Simulation summary

orthorhombic MgPbS6Zr2 (Pmm2, no. 25), +1% (100) biaxial strain, out-of-plane dimension fixed
functional: PET-OMAD-S (machine-learned potential)
strain energy E_s: 1.823 meV/atom
average in-plane stress (tensile positive): 0.781 GPa

Ca2Y2CSb2 (P-6m2)
functional: PET-MAD-S 1.6 (machine-learned potential)
softest optical mode frequency at q = 0 (negative if unstable): 70.22 cm^-1

MgZnGa4O8 (F-43m)
functional: GGA-PBEsol
formation energy per atom: -2.07 eV per atom

hexagonal AlC4SiZr6 (P-6m2, no. 187)
functional: GGA-PBEsol
V/N: 15.2 A^3/atom

GeS, sheet
functional: WC
conduction band minimum below the vacuum level: 3.47 eV

monoclinic aluminium tantalate (C2/m, no. 12), +1.5% [010] uniaxial strain
functional: PET-MAD-S 1.6 (machine-learned potential)
strain energy E_s: 2.382 meV/atom
σ (uniaxial, tension positive): 4.358 GPa

cubic ordered In0.75Ga0.25P (P-43m, no. 215)
functional: DFT-LDA
density: 4.767 g/cc
avg. NN distance r_NN: 2.424 Å
unit-cell parameter a: 5.723 Å
⟨d⟩ from the P site to its 4 NNs: 2.480 Å

MoSe4Ta, free-standing 2D crystal
functional: GGA-PBE
density of states within about 0.2 eV of the Fermi energy: 0.576 states/eV per atom

LiNbO3-type manganese metastannate, -1% (0001) biaxial strain
functional: rigid-ion Morse (force field)
V/N: 11.7 A^3/atom
expt.: unstrained MnSnO3 (R-3): volume = 12.02 Å³/atom (diffraction)

orthorhombic AgLiS2 (Pnnm, no. 58), +1.5% strain along the [001] axis, no transverse cell relaxation
functional: GGA-PBEsol
avg. NN distance r_NN: 2.443 Å
shortest Ag nearest-neighbour distance: 2.395 Å
d_max from Ag to its first coordination shell: 2.395 Å

HfSiO4 (I41md)
functional: GGA-PBE
remark: without LO-TO splitting
highest optical phonon frequency at Γ: 864 cm^-1
expt.: HfSiO4 (I41/amd): highest zone-centre phonon = 1018 cm⁻¹ (Raman spectroscopy)

trigonal Al2LaO6Sc (P-3m1, no. 164)
functional: GGA-PBEsol
elastic tensor component C13: 154.3 GPa
elastic tensor component C33: 276.7 GPa
elastic tensor component C44: 119.2 GPa
ν_VRH: 0.326
longitudinal wave speed c_L in a polycrystal: 7.548 km/s
polycrystalline transverse sound velocity: 3.834 km/s